Computed values

SnGeTe2 in Cm, +1.5% biaxial strain in the (001) plane by PBE0 → calculated smallest direct gap 1.144 eV
La2O3 in P-3m1, +2.4% biaxial strain in the (10-10) plane by r2SCAN+D4 → calculated smallest direct gap 4.349 eV; vs observed: La2O3 (C-form, Ia-3): optical gap 5.6 eV (film, onset of strong absorption, UV absorption edge)
SnSi2O6 in C2 by GW (G0W0@PBE) → calculated smallest direct gap 6.183 eV
δ-GaSe by PBE+D3(BJ) → calculated smallest direct gap 0.827 eV; vs observed: GaSe (P63mc): band gap 2.3 eV (film, 3 layers, 77 K, scanning tunnelling spectroscopy)
InScN2 in C2/m by GGA-PBEsol → calculated smallest direct gap 1.421 eV
anti-Ruddlesden-Popper Sr4P2O in I4/mmm, +4.5% biaxial strain in the (001) plane, other dimensions held by GGA-PBE → calculated smallest direct gap 1.184 eV
gamma-TaNO by HSE06@PBE → calculated smallest direct gap 3.794 eV; vs observed: smallest direct gap 2.59 eV (powder, optical)
Li2CS3 in C2/m by HSE06@PBE → calculated smallest direct gap 1.792 eV
GaInZn4O7 in P63/mmc, +2.4% biaxial strain in the (0001) plane, other dimensions held by GGA-PBE → calculated smallest direct gap 0.877 eV
rhombohedral FeBiO3 in R3c, at 5 GPa by PBEsol+U → calculated smallest direct gap 2.120 eV
WTeO6 in R-3, +2% biaxial strain in the (0001) plane by DFT-LDA → calculated smallest direct gap 1.853 eV
ZnMg3O4 in Pmmm, -3% uniaxial strain along [100] by WC → calculated smallest direct gap 3.464 eV